Simulation summary

L12 HfPt3 (space group Pm-3m) by TM → computed band gap 0.00 eV
Hg2SiGeP4 (space group I-4) by WC → mean atomic volume 21.7 Å^3/atom
Cd3Zn3S4Te2 (space group P3m1) by OFR2 → mean atomic volume 24.8 Å^3/atom
BaMgPH (space group P6_3mc) by mBJ → hole eff. mass (directional harmonic avg.) 0.754 m0
MgBi2 (space group I4122) by HSE06 hybrid DFT → computed band gap 0.35 eV
ScCo3B2 (space group P6/mmm) by TM → mean atomic volume 10.0 Å^3/atom [measured: volume 10.27 Å³/atom (diffraction)]
MoSi2-type AlAu2 (space group I4/mmm) by PET-OMat-S (machine-learned potential) → mean atomic volume 16.7 Å^3/atom
LaRh2B2P (space group I4/mmm) by DFT-LDA → density of states within about 0.2 eV of the Fermi energy 0.113 states/eV per atom
MgHg2STe2 (space group P3m1) by r2SCAN meta-GGA (remark: without LO-TO splitting) → highest optical phonon frequency at Γ 250 cm^-1
CdNiSnSe4 (space group I-4) by MACE-MPA-0 (machine-learned potential) (remark: not the ground state) → lowest zone-center optical phonon frequency (negative if imaginary) 48.94 cm^-1
Li3VSe2Te2 (space group Cmm2) by HSE06 hybrid DFT → lowest zone-center optical phonon frequency (negative if imaginary) 36.39 cm^-1
IrCuGa4 (space group P4/mmm) by GGA-PBEsol → formation energy from the elements -0.23 eV atom⁻¹
KMgCdInSe2S2 (space group C2) by HSE06 hybrid DFT → computed band gap 2.44 eV
Mg2ScIn (space group P4/mmm) by PET-OMAD-S (machine-learned potential) (remark: without LO-TO splitting) → highest optical phonon frequency at Γ 256 cm^-1
Ga2AlSbAs2 (space group Cm) by PET-OMAD-S (machine-learned potential) → formation energy from the elements -0.26 eV atom⁻¹
Bi2STeCl2 (space group P3m1) by DFT-LDA → formation energy from the elements -0.67 eV atom⁻¹